crystal & symmetry & system & method & remark & result & measured \\
\hline
Ge$_2$Sb$_2$Te$_5$ (GST225) & Cm & (010)-oriented surface, 9.0 Å thick film & PBEsol & doubtful: the cell's symmetry or starting geometry may have kept it from a lower structure & work function 4.64 eV & Ge2Sb2Te5 (metastable rock salt, Fm-3m): work function = 5.1 eV (film, (111) face, laser photoemission) \\
(11$\bar{2}$0) NbSiC$_2$ surface & R3m & 6.4 Å thick film & PBE & doubtful: the gap is so narrow that the bands may be crossed or inverted & calculated band gap 0.06 eV & - \\
Y$_2$O$_2$Te (yttrium oxytelluride) & I4/mmm & (100)-oriented surface, 7.8 Å thick film & r2SCAN & - & ionization energy 2.96 eV & - \\
cubic SrF2 & Fm-3m & (111) surface, 16.6 Å film & PBEsol & - & surface energy 0.38 J/m2 & surface energy = 0.356 J/m² (single crystal, (111) face, cleavage) \\
Ga$_3$AlP$_3$As & Amm2 & indium-for-aluminum substitution, site fraction 1/4 & PBE & - & substitution energy 0.93 eV & - \\
Pt3TeS3Se2 & Cm & In substituting for Pt (next to 3 S, 1 Se and 2 Te), 1 in 9 & r2SCAN & doubtful: it includes the strain energy of another functional's geometry & substitution energy 0.02 eV & - \\
GaCCl & P$\bar{3}$m1 & - & optB88-vdW & - & density of states within about 0.2 eV of the Fermi level 0.121 states/eV per atom & - \\
MnCo$_3$Pt$_2$Ni$_2$ & C2/m & - & SevenNet-0 (machine-learned potential) & - & volume 12.4 Å³/atom & - \\